Computed values

Task: estimate the r²SCAN result for cubic Y3Sb5O12 (I-43m).
Answer: volume 15.7 Å³/atom

Task: estimate the r2SCAN+D4 result for rhombohedral ordered WSe0.8S1.2 (R3m).
Answer: volume 19.2 Å³/atom

Q: What does vdW-DF-cx give for rhombohedral MoS2?
A: The volume is 17.5 Å³/atom.
Measurements on MoS2 (R3m) find a volume of 17.68 Å³/atom (diffraction).

Task: estimate the r²SCAN result for TaC (P63/mmc).
Answer: volume 11.1 Å³/atom
Measurements on TaC (Fm-3m) find a volume of 11.04 Å³/atom (diffraction).

Task: estimate the r²SCAN result for hexagonal WCrSi4 (P6422).
Answer: volume 12.6 Å³/atom

Q: What does r2SCAN+rVV10 give for Ta4WSb3As (Cm)?
A: The volume is 19.9 Å³/atom.

Task: estimate the r2SCAN+U result for CdV2O6 (C2/m).
Answer: volume 13.6 Å³/atom
In experiments on CdV2O6 (C2/m), the volume is 12.01 Å³/atom (diffraction).

Task: estimate the r²SCAN result for CaO2 (C2/c).
Answer: volume 12.3 Å³/atom

Task: estimate the r²SCAN result for GaAl2C (R-3m).
Answer: volume 13.2 Å³/atom

Task: estimate the r2SCAN+U result for monoclinic Cu2V2O7 (P21/c).
Answer: volume 11.8 Å³/atom
As measured, Cu2V2O7 (Fdd2) has a volume of 12.71 Å³/atom (diffraction).

Task: estimate the r2SCAN+U result for K6Cu5O6 (Cmmm).
Answer: volume 19.5 Å³/atom

Task: estimate the r2SCAN+rVV10 result for K2MoO2F4 (Cm).
Answer: volume 14.5 Å³/atom